First-principles data

Within r²SCAN, BeWN2 (P63mc) is found to have a calculated least direct gap of 1.48 eV.
BaTeO4 (I41/a) was studied in HSE06, where its calculated least direct gap equals 4.62 eV.
Measurements on Ag5SbS4 (Cmc21) find a band gap of 1.62 eV (stephanite, powder, diffuse reflectance spectroscopy). Ag5SbS4 (Cmc21) was studied in HSE06, where its calculated least direct gap equals 1.56 eV.
Pb2SeF2 (P-3m1) was studied in HSE06, where its calculated least direct gap equals 2.51 eV.
Within r²SCAN, Na2BiO3 (C2) is found to have a calculated least direct gap of 1.93 eV.
Within r2SCANh, Cd2AlPN4 (I-4) is found to have a calculated least direct gap of 3.51 eV, a density of 5.93 g/cm³ and an energy above competing phases of -34 meV/atom.
RbCr2F7 (P4/mmm) was studied in r2SCAN+U, where its calculated least direct gap equals 3.20 eV.
Within r2SCANh, BaPb2TeO6 (Cm) is found to have a calculated least direct gap of 3.65 eV and a density of 8.04 g/cm³.
CsTlWO4 (Pnma) was studied in HSEsol, where its calculated least direct gap equals 5.11 eV, its calculated band gap with spin-orbit coupling equals 4.83 eV, its density equals 6.40 g/cm³ and its energy above competing phases equals 2 meV/atom.
Experimentally, CuGaS2 (chalcopyrite, I-42d) has a band gap of 2.4 eV (300 K). Within HSE06, CuGaS2 (Cm) is found to have a calculated least direct gap of 1.60 eV.
Within HSE06, TlAgI2 (I4/mcm) is found to have a calculated least direct gap of 2.24 eV, a density of 6.69 g/cm³ and an energy above competing phases of 27 meV/atom.
Within HSE06, Ca3(CN2)Te2 (C2/m) is found to have a calculated least direct gap of 3.30 eV.